Calculated properties

TiNbAlC [P-3m1] (-1.2% uniaxial strain along [1-100]) was studied in GGA-PBE, where its strain energy equals 1.915 meV atom⁻¹ and its uniaxial tensile stress (negative in compression) equals -3.399 GPa.

Within r2SCAN+rVV10, tetragonal lead niobium tin oxide Pb₂NbSnO₆ [I4/m] (remark: doubtful: it includes the strain energy of another functional's geometry) is found to have a ΔEf of -1.9 eV/atom.

Within GGA-PBE, trigonal Ga₂NP [P3m1] (biaxial ε∥ = -3%, (0001) plane) is found to have a V/N of 15 A^3/atom.

trigonal lead zinc sulfide PbZnS₂ [P3m1] was studied in DFT-LDA, where its V/N equals 25 A^3/atom.

Within DFT-LDA, trigonal Cu₃OS₅Zn₃ [P3m1] is found to have an electronic density of states near the Fermi level (within about 0.4 eV) of 0.229 states/eV per atom.

GeGa2S4 [R-3m] was studied in rev-vdW-DF2, where its electronic density of states near the Fermi level (within about 0.2 eV) equals 0.144 states/eV per atom.

Within GGA-PBE, B1 PbTe (remark: without LO-TO splitting) is found to have a highest Γ-point phonon frequency of 27 cm^-1. Experiment gives it a highest zone-centre phonon of 31.46 cm⁻¹ (rocksalt, 296 K, inelastic neutron scattering).

monoclinic GeO₈SiSn₂ [C2] was studied in GGA-PBEsol (remark: doubtful), where its harmonic mean of the directional hole effective masses equals 4.342 m₀.

CuGaPCl [I212121] (-1.5% biaxial strain in the (001) plane) was studied in GLLB-SC (remark: doubtful), where its electron band mass equals 0.45 m₀.

Within MACE-MPA-0 (machine-learned potential), hexagonal copper gallium selenide CuGaSe₂ [P6₃/mmc] (biaxial ε∥ = +1.5%, (0001) plane) is found to have a strain energy of 2.748 meV atom⁻¹ and an average in-plane normal stress (+ tensile, − compressive) of 1.215 GPa.

Si3GePd2 [F222] was studied in PET-OMat-S (machine-learned potential) (remark: doubtful: it relaxed to a cell whose proportions differ from the given one's by over 8%), where its ΔEf equals 0.0 eV/atom.

A two-dimensional structure of S₂TaTe₂W was studied in PET-OMat-S (machine-learned potential) (remark: without LO-TO splitting), where its highest Γ-point phonon frequency equals 354 cm^-1.